Computed values

crystal; symmetry; case; experiment; functional; remark; result
SnP15; P-1; -; -; r2SCAN+rVV10; metallic, and in good metals electrons carry most of the heat; "Pugh's ratio B/G 1.66; longitudinal speed of sound 4.16 km s⁻¹; vt 2.41 km s⁻¹; average acoustic velocity 2.67 km s⁻¹; θD 287 K; theoretical minimum κL 0.65 W m⁻¹ K⁻¹"
Co4Fe5; I4/mmm, #139; -; -; r2SCAN; -; "Fe-3d N(EF) per eV per Fe atom 0.33; Co-3d N(EF) per eV per Co atom 0.35"
HfMnB4; P6/mmm; -; -; r2SCAN; -; bulk modulus B 228 GPa
Bi-IV; -; -; Bi (R-3m): volume 35.39 Å³/atom (diffraction); r2SCAN+rVV10; -; average volume per atom 32 A^3/atom
Zr2N; R-3m, #166; -; -; r2SCAN; -; "principal EFG component Vzz at the Zr site -0.62 ×10²¹ V/m²; Zr quadrupolar asymmetry parameter ηQ 0.00; magnitude of the Zr quadrupole coupling constant 2.65 MHz; highest nuclear quadrupole resonance frequency of zirconium 0.794 MHz; principal EFG component Vzz at the N site 0.23 ×10²¹ V/m²; N quadrupolar asymmetry parameter ηQ 0.00"
PdNbZrHf; P4mm, #99; -; -; r2SCAN; -; "intensity reflection coefficient at 450 nm 53 %; intensity reflection coefficient at 550 nm 63 %; intensity reflection coefficient at 633 nm 62 %; intensity reflection coefficient at 650 nm 63 %"
Zn3Mg9Ba; C2/m, #12; -; -; r2SCAN; -; "number of 5p electrons per barium atom in filled states 6.0; normalized first moment of the occupied Ba 5p projected density of states about EF -13.61 eV; number of 3d electrons per zinc atom in filled states 10; normalized first moment of the occupied Zn 3d projected density of states about EF -7.41 eV"
In2CaF6; C2/c, #15; -; -; r2SCAN; -; r2SCAN band gap without spin-orbit coupling 3.33 eV
ordered Hf0.875Zr0.125O2; I-4m2, #119; -; -; r2SCAN; -; electron effective mass m* 1.40 m_e
ZnRh4La2Sb3; P-4m2, #115; 121Sb Mössbauer effect; -; r2SCAN; -; mean isomer shift δ with respect to InSb 2.14 mm/s
PuMnRbO6; P312, #149; -; -; r2SCAN+U; -; heat of formation -2.1 eV atom⁻¹
Cs4H2BrCl; P2/m; -; -; r2SCAN+rVV10; -; "magnitude of the Cl quadrupole coupling constant 1.20 MHz; highest nuclear quadrupole resonance frequency of chlorine 0.608 MHz"
GaFeMg; P4/nmm, #129; -; -; r2SCAN; -; "Fe–Ga nearest-neighbor distance 2.52 Å; Mg–Ga nearest-neighbor distance 2.74 Å"
Zn2Pd9Mo; P4/mmm, #123; -; -; r2SCAN; -; mean imaginary part of the interband dielectric function from 800 to 2500 nm 59
PdYCa2Sr; P4/mmm, #123; -; -; r2SCAN; -; "number of 4d electrons per yttrium atom in filled states 2.1; normalized first moment of the occupied Y 4d projected density of states about EF -1.26 eV; number of 4d electrons per palladium atom in filled states 9.5; normalized first moment of the occupied Pd 4d projected density of states about EF -3.59 eV"
Sr2CePuN4; P2/m; -; -; HSE06; -; computed minimum vertical gap between the valence and conduction bands 1.35 eV